Computed values

Q: What does rMS-RPBEl give for Ni₆Ge₂Si (space group P6̄2m)?
A: The volume is 11.4 Å³ per atom.

Q: What does GGA-PBEsol give for Sr₂TaNbN₂O₄ (space group P4cc)?
A: The volume is 13.0 Å³ per atom.

Task: estimate the GGA-PBEsol result for Ag₅Pd₃Al (space group Imm2) (biaxial ε∥ = +1.2%, (010) plane).
Answer: volume 15.8 Å³ per atom

Task: estimate the GGA-PBEsol result for Hf₂Pt₂Co₂ZnGa (space group P4̄m2).
Answer: volume 14.7 Å³ per atom

Q: What does SevenNet-0 (machine-learned potential) give for Mg₆SnAl (space group P4/mmm) (biaxial ε∥ = +0.5%, (100) plane)?
A: The volume is 21.9 Å³ per atom.

Task: estimate the GGA-PBEsol result for CdRuNi₂C (space group P4/mmm).
Answer: volume 11.8 Å³ per atom

Task: estimate the r²SCAN result for Pt5CoCu4Bi2 (space group Cm).
Answer: volume 15.7 Å³ per atom

Q: What does GGA-PBEsol give for CaTiIrGa (space group F-43m)?
A: The volume is 16.2 Å³ per atom.

Q: What does GGA-PBEsol give for ZrBi (space group P2₁3)?
A: The volume is 23.8 Å³ per atom.
In experiments on ZrBi (Cmcm), the volume is 24.80 Å³/atom (293 K, diffraction).

Task: estimate the r²SCAN result for Ni₂ZrSnO₆ (space group R3) (NM calculation).
Answer: volume 11.0 Å³ per atom

Q: What does r²SCAN give for BaMg₂Si₂O₇ (space group C2/c)?
A: The volume is 13.2 Å³ per atom.
In the lab, BaMg2Si2O7 (C2/c) shows a volume of 13.19 Å³/atom (diffraction).

Task: estimate the HSE result for ReB2 (space group P63/mmc).
Answer: volume 8.8 Å³ per atom